First-principles data

Compound, Space group, Case, observed, Functional, Remark, Result
Al₂AsSb, R3m, -, -, PBEsol+D3(BJ), -, lowest optical phonon frequency at Γ (imaginary shown as negative) 53.10 cm-1
LuYNi₂In, Amm2, -, -, PBEsol, -, longest Lu–X distance (X = first-shell neighbor) 2.854 angstrom
3R-CuYO₂, -, -, CuYO2 (phase not stated): optical gap 3.5 eV, GLLB-SC, -, calculated energy band gap 4.92 eV
In₃Ga₃NAs₅, Pm, +1.6% uniaxial strain parallel to [001], -, MS2, -, total energy per atom referenced to zero strain 2.199 meV atom⁻¹; uniaxial stress σ (positive in tension) 1.932 GPa
MgZn, Pm-3m, at 5 GPa, -, AM05, -, volume per atom 16.1 A^3/atom
Ti2WMoSi4, Pmm2, -3% biaxial strain in the (001) plane, -, PBEsol, -, calculated energy band gap 0.00 eV
SrPbRu₂O₆, Amm2, +2.4% (001) biaxial strain, -, PBEsol, -, volume per atom 12.3 A^3/atom
SnGeSi₂O₈, P1, "(001)-plane biaxial strain: +2.4%, cell clamped out of plane", -, PBEsol, -, calculated energy band gap 3.17 eV
Sn₂SSe, -, sheet, -, PBEsol, -, a-axis lattice constant 4.160 angstrom; average nearest-neighbor distance 2.618 angstrom; vertical height h between the lowest and highest atoms 2.732 angstrom
Ta₃NbN₄, C2, -, -, r2SCAN, doubtful, effective mass of electrons 0.51 m0
Pt2Ru3, I4/mmm, on the lattice of Pt2Ni3, -, LDA, -, average DOS within approximately ±0.2 eV of the Fermi level 1.035 states/eV per atom
GeCSe₄, Cc, shear strain of +3.38% between the [100] and [010] directions, -, PBE, -, average nearest-neighbor distance 2.124 angstrom; minimum first-shell distance around Ge 2.392 angstrom; longest Ge–X distance (X = first-shell neighbor) 2.473 angstrom
sphalerite (ZnS), -, "(001)-plane biaxial strain: +3%, cell clamped out of plane", "unstrained ZnS (sphalerite, F-43m): band gap 3.6 eV", LDA, -, calculated minimum direct band gap 1.468 eV
TaNb₃P₄, C2, +0.75% uniaxial strain parallel to [100], -, PET-OMAD-S (machine-learned potential), -, volume per atom 15.6 A^3/atom
WMoSSe3, P3m1, -, -, GFN1-xTB (tight binding), -, volume per atom 18.8 A^3/atom
Ni₃Au₃Al₂, R3m, at 20 gigapascals, -, r2SCAN, -, average DOS within approximately ±0.2 eV of the Fermi level 0.471 states/eV per atom
K₅Cl₄I, R-3m, at 1 gigapascals, -, PBEsol, -, a-axis lattice constant 4.440 angstrom; cell length c 54.64 angstrom; ρ 2.479 g/cm^3; average nearest-neighbor distance 3.120 angstrom; minimum first-shell distance around K 3.091 angstrom; longest K–X distance (X = first-shell neighbor) 3.372 angstrom
Cu₂O, Pn-3m, -0.75% (001) biaxial strain, unstrained Cu2O (Pn-3m): volume 12.96 Å³/atom (diffraction), rigid-ion Morse (force field), -, volume per atom 13.0 A^3/atom
NbMo₂WSe₈, Pmm2, "(010)-plane biaxial strain: +1.5%, cell clamped out of plane", -, r2SCAN+D3(BJ), -, average nearest-neighbor distance 2.546 angstrom; minimum first-shell distance around Mo 2.540 angstrom; longest Mo–X distance (X = first-shell neighbor) 2.554 angstrom
Sc₂Os₂O₇, Fd-3m, -, -, PBEsol, doubtful, E_form -2.05 eV per atom
MgI2, -, "sheet, -1.6% uniaxial strain in its plane, at right angles to a shortest lattice vector", -, vdW-DF-cx, -, ionization potential 6.15 eV
InGa₂Al₃N₆, Cm, "(010)-plane biaxial strain: +2.4%, cell clamped out of plane", -, PBE+D3, doubtful, orientationally averaged effective hole mass (harmonic average) 0.598 m0
body-centered tetragonal ZnO, -, -, "ZnO (P63mc): highest zone-centre phonon 551.7 cm⁻¹ (single crystal, 10 K, inelastic neutron scattering)", PBE, without LO-TO splitting, top zone-centre optical mode 550 cm-1
Co₂CuIn, P3m1, -, -, PET-OMat-S (machine-learned potential), -, stiffness matrix element C44 48.59 GPa; Poisson's ratio νH in the Hill approximation 0.377; longitudinal wave velocity of the polycrystalline aggregate 4.272 km s⁻¹; polycrystalline transverse sound velocity 1.899 km s⁻¹; Debye temperature from elastic constants 263.3 K
willemite-II Si₃N₄, -, +2% (001) biaxial strain, -, PBE, -, total energy per atom referenced to zero strain 8.800 meV atom⁻¹; mean in-plane stress σ∥ (positive = tensile) 7.361 GPa
Rb₅KCo₂O₅, Cm, -, -, PBE+U, -, "calculated band gap on the k-point mesh, which may exceed the true gap (0 if below 0.1 eV) 1.18 eV"
CdZnTe₂, P3m1, +1.5% uniaxial strain parallel to [11-20], -, PBEsol, -, lowest optical phonon frequency at Γ (imaginary shown as negative) 32.44 cm-1
alpha-MoB, -, -2.4% (001) biaxial strain, -, PET-OMAD-S (machine-learned potential), -, total energy per atom referenced to zero strain 19.97 meV atom⁻¹; mean in-plane stress σ∥ (positive = tensile) -13.55 GPa
SnGe₄Se₅, Cm, -1% (001) biaxial strain, -, PBEsol, -, volume per atom 22.6 A^3/atom
KMnF₃, Imma, -, -, PBE+U, -, net spin moment 0.00 μ_B/atom
TaNbVN₃, Pm, +2.4% (100) biaxial strain, -, PBE, -, average DOS within approximately ±0.4 eV of the Fermi level 0.140 states/eV per atom; total energy per atom referenced to zero strain 25.26 meV atom⁻¹; mean in-plane stress σ∥ (positive = tensile) 16.18 GPa
DyCo₄P₂, P4₂/mnm, -, -, PBE, -, volume per atom 12.6 A^3/atom